Simulation summary

We ran r²SCAN+D3(BJ) on CdPSeS$_{2}$ (C2/m) and found that its volume per atom is 23.3 A^3/atom.
We ran DFT-LDA on ordered SnS$_{0.25}$Se$_{0.5}$Te$_{0.25}$ (P4mm) and found that its volume per atom is 26.6 A^3/atom.
We ran MACE-MPA-0 (machine-learned potential) on Zr2PdIrCu2In2 (P-4m2) and found that its volume per atom is 17.5 A^3/atom.
We ran DFT (PBEsol) on Mg$_{2}$C$_{3}$ (C2/m) and found that its volume per atom is 10.8 A^3/atom.
When Cs2CdS2 (Ibam) is calculated with DFT (PBEsol), the volume per atom is 33.7 A^3/atom.
When Y$_{2}$La$_{3}$Cd (P4/mmm) is calculated with r2SCAN meta-GGA, the volume per atom is 34.1 A^3/atom.
When ordered Cs$_{0.5}$Rb$_{0.5}$Mg$_{0.5}$Cd$_{0.5}$P (Pmm2) is calculated with DFT (PBEsol), the volume per atom is 27.5 A^3/atom.
We ran r²SCAN+D3(BJ) on AlGaHgTe$_{4}$ (I$\bar{4}$) and found that its volume per atom is 32.1 A^3/atom.
We ran SG4 on CsPbI3 (I4/mcm) and found that its volume per atom is 47.7 A^3/atom. Experimentally, CsPbI3 (Pnma) has a volume of 44.51 Å³/atom (295 K, diffraction).
We ran DFT-LDA on NbCr2C2 (R-3m) and found that its volume per atom is 10.1 A^3/atom.
We ran DFT (PBEsol) on ordered CaPd$_{2}$Si$_{0.5}$Ge$_{0.5}$P (Amm2) and found that its volume per atom is 16.9 A^3/atom.
When GaAl2P3 (P3m1) (at 2 GPa) is calculated with PET-OMat-S (machine-learned potential), the volume per atom is 20.4 A^3/atom.
When ordered AlTe$_{0.5}$Se$_{0.25}$S$_{0.25}$ (R3m) is calculated with HSE06+D3, the volume per atom is 27.4 A^3/atom.
When Pb$_{3}$NbTi$_{2}$Mg$_{6}$ (C2/m) is calculated with MS-B86bl, the volume per atom is 20.8 A^3/atom.
When In$_{2}$CdSiO$_{6}$ (R3) ((0001) in-plane biaxial strain of +1.5%) is calculated with r2SCAN meta-GGA, the volume per atom is 11.6 A^3/atom.
When ordered Hf$_{0.5}$Ti$_{0.5}$Zn (P4/mmm) is calculated with DFT (PBEsol), the volume per atom is 16.1 A^3/atom.
When LaSAt (C2/m) is calculated with SCAN+rVV10, the volume per atom is 36.3 A^3/atom.
When In$_{4}$AgNi (P4/mmm) is calculated with HSE06 hybrid DFT, the volume per atom is 21.7 A^3/atom.
We ran DFT (PBEsol) on Al$_{2}$Ga$_{3}$N$_{4}$P (Cm) ((010) in-plane biaxial strain of -1%) and found that its volume per atom is 12.2 A^3/atom.
We ran PET-OMat-S (machine-learned potential) on Li2SrSe2 (P-3m1) and found that its volume per atom is 23.4 A^3/atom.
We ran r²SCAN+rVV10 on ordered Mg$_{0.2}$Hg$_{0.2}$Zn$_{0.6}$S$_{0.6}$Te$_{0.4}$ (Cm) and found that its volume per atom is 24.4 A^3/atom.
We ran PET-MAD-S 1.6 (machine-learned potential) on Ag2Cu2TiS4 (I-42m) and found that its volume per atom is 19.9 A^3/atom.
We ran PET-OMAD-S (machine-learned potential) on GaIn$_{2}$Zr (I4/mmm) and found that its volume per atom is 20.1 A^3/atom.
When Sc$_{2}$AsPO$_{6}$ (R3m) is calculated with r²SCAN+D3(BJ)-ATM, the volume per atom is 14.2 A^3/atom.